First-principles data

* tetragonal silver indium ditelluride [P-4m2], strained +1.2% in shear between [001] and [110]: SevenNet-l3i5 (machine-learned potential) energy relative to the unstrained cell 0.225 meV/atom, shear stress 0.171 GPa
* tetragonal HoOs2Pb2 [I4/mmm], cell parameters taken from HoOs2Sn2: PBEsol net magnetic moment 0.7 μB per atom
* Ti3SiO8 [C2/m], on the lattice of Sn3SiO8: PBE hole mass (harmonic mean over directions) 2.145 m_e
* LaC2 [I4/mmm], on the lattice of YC2: PBEsol lowest optical phonon at the zone centre (negative if imaginary) 372.4 cm⁻¹
* tetragonal Sc6AlB2Sb [P4/mmm]: PET-OMAD-S (machine-learned potential) volume 19 Å³ per atom
* rhombohedral Mn3SnAs [R-3m]: LDA (remark: not the ground state) calculated band gap 0.0 eV
* orthorhombic InAlN2 [Pna21]: r²SCAN formation energy -0.9 eV per atom
* vacancy-ordered double perovskite Cs2PtCl6 [Fm-3m]: HSE06@PBE calculated band gap 3.4 eV [measured: optical gap = 2.16 eV (powder)]
* rhombohedral Sc3InN4 [R-3m], ε_[0001] = +1.6%, uniaxial: WC mean electron effective mass 0.40 electron masses
* orthorhombic indium monoarsenide [Immm]: PBEsol formation energy -0.1 eV per atom [measured: InAs (F-43m): formation enthalpy = -58.6 kJ/mol (298 K)]
* WMo7 [P2/m], +1.2% biaxial strain in the (100) plane: PET-MAD-S 1.6 (machine-learned potential) energy relative to the unstrained cell 4.822 meV/atom, mean in-plane stress, positive in tension 4.129 GPa
* monoclinic Mg2CdZnTe4 [Pm]: PBE lowest optical phonon at the zone centre (negative if imaginary) 33.00 cm⁻¹, mean electronic relative permittivity 6.888
* TiGeO4 [F-43m]: PBEsol (remark: doubtful) hole mass (harmonic mean over directions) 2.266 m_e
* tetragonal SRO327, ε_[100] = -2%, uniaxial: MACE-MPA-0 (machine-learned potential) energy relative to the unstrained cell 1.970 meV/atom, uniaxial stress, positive in tension -2.384 GPa
* monoclinic gallium orthoniobate [C2/m], biaxially strained by +1.5% in the (010) plane: PET-OMat-S (machine-learned potential) energy relative to the unstrained cell 4.553 meV/atom, mean in-plane stress, positive in tension 3.592 GPa
* orthorhombic lanthanum cobaltate [Imma], ferromagnetically ordered: PBEsol formation energy -2.3 eV per atom [measured: LaCoO3 (R-3c): formation enthalpy = -1232 kJ/mol, or -2.554 eV/atom (powder, 298.15 K, acid solution calorimetry)]
* ottemannite ditin trisulfide [Pnma]: rVV10 longest distance from Sn to its first shell of neighbours 3.359 Å
* monoclinic Cd4SeTe3 [Cm]: r2SCAN+rVV10 (remark: doubtful: it includes the strain energy of another functional's geometry) energy relative to the Pm structure 0.86 meV/atom
* hcp wolfram: r²SCAN volume 16 Å³ per atom [measured: W (Im-3m): volume = 15.85 Å³/atom (diffraction)]
* NbMoS4, two-dimensional structure, biaxial strain ε_∥ = -1%: PBE density of states within about 0.2 eV of the Fermi level 0.498 states/eV per atom, energy relative to the unstrained cell 3.176 meV/atom, mean in-plane stress, positive in tension -1.515 N/m
* Mg2Pr3NiSn4 [Cmcm]: PBE volume 26 Å³ per atom
* hexagonal ZrCrN2 [P-6m2]: MACE-MPA-0 (machine-learned potential) shear modulus (Hill average) 85.61 GPa, Young's modulus (Hill average) 225.1 GPa, elastic constant C11 315.1 GPa, elastic constant C12 70.96 GPa, elastic constant C13 140.3 GPa, elastic constant C33 616.8 GPa
* CsCl-type caesium iodide [Pm-3m]: PBE volume 51 Å³ per atom [measured: volume = 47.62 Å³/atom (diffraction)]
* orthorhombic TbNi4Si [Cmmm], biaxially strained by -0.5% in the (001) plane: PET-OMat-S (machine-learned potential) volume 13 Å³ per atom
* monoclinic W3MoSe4Te4 [Pm], ε_[100] = -1.2%, uniaxial: LDA (remark: doubtful) mean electron effective mass 0.48 electron masses
* trigonal InGaAlSb3 [P3m1], biaxially strained by +1.5% in the (0001) plane: PBE0 calculated band gap 0.0 eV
* trigonal InGa4AlSb6 [P3m1]: PET-OMAD-S (machine-learned potential) volume 30 Å³ per atom
* rhombohedral GeScGaS4 [R3m], cell parameters taken from GeScSbS4: r²SCAN density of states within about 0.2 eV of the Fermi level 0.162 states/eV per atom
* Ti2Ni2InP [R3m], on the lattice of Ti2Ni2AlP: PET-OMat-S+D3(BJ) (machine-learned potential) shear modulus (Hill average) 80.79 GPa, Young's modulus (Hill average) 213.3 GPa, elastic constant C11 294.9 GPa, elastic constant C12 140.5 GPa, elastic constant C13 148.5 GPa, elastic constant C33 314.6 GPa
* cubic MnFePd6 [Fm-3m]: PET-OMat-S (machine-learned potential) lowest optical phonon at the zone centre (negative if imaginary) 59.91 cm⁻¹
* cubic silver fluosilicate [Fm-3m]: PBEsol+D3 lowest optical phonon at the zone centre (negative if imaginary) -62.36 cm⁻¹
* VSe2, sheet, on the lattice of MoSe2: HSE06 largest spin moment on one atom 1.296 μB